Within DFT-PBEsol, RaCaScPO6 (space group F-43m) (remark: without LO-TO splitting) is found to have a highest zone-center phonon frequency of 760 cm-1.
Within r²SCAN+D3(BJ), CdTe (space group No. 62) is found to have an elastic Debye temperature of 133.2 K. In experiments on CdTe (sphalerite, F-43m), the Debye temperature is 158 K (best fit to thermal property data).
Cu3Co2PtNi2 (space group No. 69) was studied in DFT-HSE06 (remark: doubtful: it relaxed to a cell whose proportions differ from the given one's by over 8%), where its formation energy equals -0.16 eV/atom.
Within DFT (LDA), MgAl2Ga (space group No. 119) is found to have a volume of 17.2 Å³/atom.
Within MACE-MPA-0 (machine-learned potential), Co3NiAl2 (space group No. 8) is found to have a lowest optical phonon at the zone centre (negative if imaginary) of 99.59 cm⁻¹.
Within DFT-r2SCAN, chalcopyrite CuBSe2 (space group I-42d) is found to have a median energy of the optical transitions of 5.031 eV.
Within vdW-DF, Mg2Zn5O7 (space group No. 44) (Imm2 order with 29% unlike pairs) is found to have a hole mass (harmonic mean over directions) of 0.757 m_e.
Within r²SCAN+rVV10, FeC6Ge2N6 (space group No. 147) is found to have a lowest optical phonon at the zone centre (negative if imaginary) of -33.21 cm⁻¹.
Within DFT-PBEsol, W5Ge3 (space group I4/mcm) (-1% biaxial strain in the (001) plane) is found to have a volume of 14.8 Å³/atom.
rock-salt GaTe (space group No. 225) (+1.5% uniaxial strain along [001]) was studied in OFR2, where its volume equals 24.5 Å³/atom. In the lab, unstrained GaTe (C2/m) shows a volume of 29.94 Å³/atom (diffraction).
Within vdW-DF-cx, CdSiP2 chalcopyrite (-1.6% uniaxial strain along [110]) is found to have a mean electron effective mass of 0.34 m_e.
C12H12Br4CuN2 (space group No. 2) (at 4 GPa) was studied in HSE06+D3(BJ), where its density of states within about 0.4 eV of the Fermi level equals 0.066 states/eV per atom.
Zr4TaC3N2 (space group No. 166) was studied in DFT-PBEsol, where its formation energy equals -1.34 eV/atom.
CrV2WN4 (space group No. 187) (-1.5% uniaxial strain along [0001]) was studied in PET-OMat-S (machine-learned potential), where its volume equals 8.9 Å³/atom.
Within DFT (LDA), CO2 (space group No. 136) (at 2 GPa) (remark: without LO-TO splitting) is found to have a highest zone-center phonon frequency of 2370 cm-1. Experimentally, CO2 (alpha-CO2 (cubic), Pa-3) has a highest zone-centre phonon of 2344 cm⁻¹ (film, 65 K, infrared transmission spectroscopy).
Within DFT-r2SCAN, Ir8Te5S7 (space group No. 1) (-2.4% biaxial strain in the (001) plane) (remark: doubtful: the gap is so narrow that the bands may be crossed or inverted) is found to have a calculated smallest direct gap of 0.092 eV.